First-principles data

DFT (r2SCAN) gives Al substituting for Ga in GaPSe₃Te (space group P1) (sublattice concentration 1/6) a lattice parameter a of 5.931 angstrom, a cell length b of 6.109 angstrom, a c of 6.285 angstrom, a mean distance between the dopant and its 4 nearest neighbours of 2.467 angstrom and a lattice volume change on a per-atom basis of 0.064 %.

DFT (r2SCAN) gives Ti substituting for vanadium in Ca₂VIr₃ (space group P6₃/mmc) (sublattice concentration 1/6) a lattice parameter a of 5.548 angstrom, a c of 7.923 angstrom, a mean distance between the dopant and its 6 nearest neighbours of 2.609 angstrom and a lattice volume change on a per-atom basis of 0.529 %.

DFT-PBEsol predicts that r-TiAl₂ has a lattice parameter a of 3.935 angstrom and a c of 24.11 angstrom. In experiments on it, a = 3.967, c = 24.297 Å.

DFT (r2SCAN) predicts that Ge substituting for Si (next to 1 Mo, 5 Si and 4 W) in W₃MoSi₈ (space group Cmmm) (x_Ge = 6.25%) has a lattice parameter a of 6.441 angstrom, a cell length b of 15.66 angstrom, a c of 3.219 angstrom, a mean distance between the dopant and its 10 nearest neighbours of 2.645 angstrom and a lattice volume change on a per-atom basis of 0.762 %.